Q: What does r2SCAN give for the (110) surface of MgLiBi (space group F-43m) (11.4 Å film)?
A: The work function is 3.10 eV.

Task: estimate the r2SCAN result for the (100) surface of Si2CGe (space group P-4m2) (8.7 Å film).
Answer: work function 4.51 eV

Q: What does r2SCAN+SOC give for the (10-10) surface plane of hexagonal tantalum nitride (TaN) (space group P63/mmc) (film 10.2 angstroms in thickness)?
A: The work function is 4.10 eV.
As measured, TaN (phase not stated) has a work function of 4.3 eV (film, approximate, gate metal).

Q: What does PBE give for the tetragonal GaInSe2 (110) surface (space group P4/mmm) (film 11.3 angstroms in thickness)?
A: The work function is 4.34 eV.

Q: What does PBEsol give for the rutile molybdenum dioxide (001) surface (film 5.4 angstroms in thickness)?
A: The work function is 4.26 eV.
Measurements on MoO2 (P21/c) find a work function of 5.9 eV (photoemission spectroscopy).

Q: What does r2SCAN give for the Fe2P-type Pt2Ge (10-10) surface (film 11.9 angstroms in thickness)?
A: The work function is 5.12 eV.

Q: What does PBEsol give for the (110) surface plane of molybdenum (Mo) (film 13.4 angstroms in thickness)?
A: The work function is 4.64 eV.
Experiment gives it a work function of 4.95 eV ((110) face).

Task: estimate the RPBE result for the (111) surface of Ir2P (space group Fm-3m) (12.9 Å film).
Answer: work function 4.18 eV

Q: What does PBEsol give for the (110) surface plane of aluminum (Al) (film 5.6 angstroms in thickness)?
A: The work function is 4.15 eV.
When it is measured, the work function is 4.28 eV (fcc, (110) face).

Task: estimate the r2SCAN+rVV10 result for the monoclinic Cu2AgNi (010) surface (space group P21/m) (film 4.0 angstroms in thickness).
Answer: work function 4.42 eV

Q: What does r2SCAN give for the (100) surface of Co2AgCu4 (space group C2/m) (5.3 Å film)?
A: The work function is 4.58 eV.

Q: What does PBE give for a 2D sheet of Ge4H (Cl-terminated in place of the outermost H)?
A: The work function is 5.88 eV.

Task: estimate the PBE result for a (001) film of ScSb (about 12 Å thick, with Lu for the outermost Sc).
Answer: work function 4.14 eV

Task: estimate the AM05 result for the tetragonal BiNb (110) surface (space group I41md) (film 5.5 angstroms in thickness).
Answer: work function 4.22 eV

Task: estimate the PBE result for the orthorhombic PtNa2O2 (010) surface (space group Immm) (film 7.0 angstroms in thickness).
Answer: work function 3.08 eV

Q: What does r2SCAN+D3(BJ) give for the (110) surface of LuAuSn (space group F-43m) (7.0 Å film)?
A: The work function is 4.24 eV.

Task: estimate the PBEsol result for the (001) surface plane of orthorhombic rhodium germanide (RhGe) (space group Pnma) (film 9.7 angstroms in thickness).
Answer: work function 4.61 eV

Task: estimate the PBEsol result for the orthorhombic Pt2PdCs2Se4 (110) surface (space group Fmmm) (film 11.4 angstroms in thickness).
Answer: work function 4.07 eV

Q: What does PBE give for the tetragonal CuCoV (100) surface (space group I4mm) (film 7.5 angstroms in thickness)?
A: The work function is 4.16 eV.

Q: What does LDA give for the orthorhombic NiCoGeSi (010) surface (space group Pmn21) (film 5.3 angstroms in thickness)?
A: The work function is 4.74 eV.

Task: estimate the PBEsol result for the (11-20) surface plane of ruthenium (Ru) (film 4.1 angstroms in thickness).
Answer: work function 4.21 eV
As measured, Ru (hcp, P63/mmc) has a work function of 4.71 eV (298 K).

Q: What does PBE give for the tetragonal VTiO4 (100) surface (space group I-4m2) (film 3.8 angstroms in thickness)?
A: The work function is 4.81 eV.

Task: estimate the PBEsol result for the monoclinic NiRuMo (001) surface (space group C2/m) (film 12.0 angstroms in thickness).
Answer: work function 4.90 eV

Task: estimate the PBE+D3(BJ) result for a 2D sheet of rhombohedral ScSbSeTe2 (space group R3m) (3L) (remark: doubtful).
Answer: work function 5.64 eV